Computed values

wolframite-type magnesium molybdate was studied in r²SCAN, where its computed band gap equals 2.9 eV. In the lab, MgMoO4 (C2/m) shows a band gap of 4.97 eV (single crystal, optical absorption edge).
Within GGA-PBEsol, the point defect Ir_Cr in rock-salt chromium nitride in Fm-3m (1 in 16) (remark: not the ground state) is found to have a density of states within about 0.4 eV of the Fermi level of 0.950 states/eV per atom, a spin polarisation near the Fermi level of 50.81 %, a net spin moment of the cell of 29.47 μB and a largest spin moment on one atom of 1.784 μB.
The point defect Va_O^{×} (site 2 of 2) in LiCO2 in P2_1/c (32-atom cell) was studied in DD-PBE0, where its computed gap between filled and empty levels equals 5.502 eV.
Within vdW-DF2, the point defect Hf_Nb in NbRhCuIn in F-43m (1 in 8) (remark: doubtful: it includes the strain energy of another functional's geometry) is found to have a substitution energy of -0.9 eV.
Within r²SCAN, a neutral Ga vacancy (12-fold site) in IrGa2 in P-62m (27-atom cell) is found to have a density of states within about 0.4 eV of the Fermi level of 0.307 states/eV per atom.
Within GGA-PBEsol, TaTi3Ru2Rh2Co4Al4 in Fmm2 is found to have a volume of 13 Å³/atom.
Within PET-OMat-S (machine-learned potential), TaNb2WMo4 in P2/m is found to have a shear modulus (Hill average) of 78.33 GPa, a Young's modulus (Hill average) of 211.0 GPa, a highest zone-centre vibration of the computed cell of 251.7 cm⁻¹, an energy of mixing from TaNb3Mo4 and TaW3Mo4 in the P2/m structure of -7.381 meV/atom, a Poisson's ratio (Hill average) of 0.347 and a longitudinal speed of sound in a polycrystal of 5.355 km/s.
The (100) surface of CaAg2GeS4 in I222 (13.5 Å film) was studied in MACE-MPA-0+D3(BJ) (machine-learned potential), where its surface energy equals 0.4 J/m2.